formula  space group  functional  volume per atom [Å3/atom]  experimental value
AlCo4Si3  R3  r²SCAN  10.9  -
Ga3InCs4Se8  Cc  r²SCAN  33.3  -
Mo3W3CuO18  P3  r²SCAN  14.6  -
GaTa3Si5  C2  r²SCAN  14.7  -
HfAlKSiN4  P2_1/m  r²SCAN+rVV10  12.1  -
Ga3TlO6  Pna2_1  r²SCAN  11.3  -
W2LaSi2C  P4/mmm  r²SCAN  16.4  -
KIn6SbAs4Te2  P-4m2  r²SCAN  31.8  -
Pb4Ca3Se7  R-3m  r²SCAN+rVV10  27.8  -
PdCd15Ge8Si8P32  I-4  r²SCANh  21.5  -
Sn2Ge2ClF7  C2  r²SCAN+rVV10  17.7  -
Rb2AgSbO4  P4/mmm  r²SCAN  16.6  -
Bi2Ti2N  R-3m  r²SCAN+rVV10  19.6  -
Al23O7  C2/m  r²SCAN+rVV10  14.1  -
Ir3Si  Cmcm  r²SCAN  14.6  -
Ga2CdSiAs4  I-42m  r²SCAN  23.4  -
Ca3NiP2  Pnma  r²SCAN+rVV10  21.2  -
ZrLu2CaSeS5  P1  r²SCAN+rVV10  24.8  -
Rh2Cr  P6_3/mmc  r²SCAN  13.5  -
ZrAlSc4N4  P6_3/mmc  r²SCAN+rVV10  13.3  -
SrCO3 (strontium carbonate)  R3m  r²SCAN+rVV10  12.5  SrCO3 (Pnma): volume 12.76 Å³/atom (diffraction)
HgLi2GeO4  I-42m  HSE06  11.8  -
IrMg4GeB2  I4/mcm  r²SCAN  14.7  -
La2SiTe2  P21/m  r²SCAN  33.5  -